MgCu2-type LuAl2: calculated and measured properties

Density. Calculations give 6.733 g/cm³ with DFT-PBEsol, 6.512 g/cm³ with DFT-PBE, 6.7 g/cm³ with r2SCAN+rVV10 and 6.65 g/cm³ with DFT-r2SCAN. In the lab it is 6.552 g/cm³ (X-ray density).

Superconducting temperature. Calculations give 0 K with DFT-r2SCAN, 0.1 K with anisotropic Eliashberg theory in r2SCAN, 0.2 K with isotropic Eliashberg theory in PBEsol, 0 K with isotropic Eliashberg theory in r2SCAN and 0.2 K with anisotropic Eliashberg theory in PBEsol. In the lab it is 1.02 K (C15 (Cu2Mg type)).

Band gap. Calculations give 0.00 eV with MS2, 0.00 eV with rSCAN, 0.00 eV with r2SCAN+rVV10, 0.00 eV with DFT-r2SCAN, 0.00 eV with DFT-PBEsol, 0.00 eV with PBEsol+SOC, 0.00 eV with DFT (LDA), 0.00 eV with WC, 0.00 eV with DFT-PBE, 0.00 eV with AM05, 0.00 eV with revTPSS, 0.00 eV with PBEsol+D3(BJ), 0.00 eV with PBE+SOC and 0.00 eV with PW91. In the lab it is 0 eV (a metal, no gap).

Debye temperature. Calculations give 295.9 K with SevenNet-l3i5 (machine-learned potential), 363.1 K with PET-OMAD-S (machine-learned potential), 377.3 K with DFT-PBE, 403.7 K with DFT-r2SCAN, 408.2 K with PBEsol+D3(BJ), 380.5 K with PET-OMat-S (machine-learned potential), 391 K with DFT-PBEsol and 380.2 K with rev-vdW-DF2. Experiment gives 384 K (MgCu2 type, calorimetric, specific heat) and 269 K (MgCu2 type, from Bloch-Grüneisen fit to resistivity, Bloch-Grüneisen resistivity fit).

Lattice constant a. Calculations give 7.681 Å with AM05, 7.621 Å with HSE06+D3, 7.59 Å with DFT (LDA), 7.739 Å with LAK, 7.748 Å with DFT-HSE06, 7.673 Å with DFT-PBEsol, 7.751 Å with DFT-PBE, 7.718 Å with r2SCAN0, 7.68 Å with r2SCAN+D4, 7.739 Å with PBE0, 7.729 Å with rVV10, 7.699 Å with vdW-DF3-opt2, 7.813 Å with RPBE and 7.705 Å with DFT-r2SCAN. Experiment gives 7.742 Å (Cu2Mg type).